Simulation summary

We ran MACE-MPA-0 (machine-learned potential) on NbWCo6 (space group P-6m2) (biaxial ε∥ = -1.2%, (0001) plane) and found that its cell volume per atom is 12 Å³ per atom. When Li2AuBi (space group F-43m) is calculated with MACE-MPA-0 (machine-learned potential), the cell volume per atom is 20 Å³ per atom. Experimentally, it has a volume of 18.38 Å³/atom (diffraction).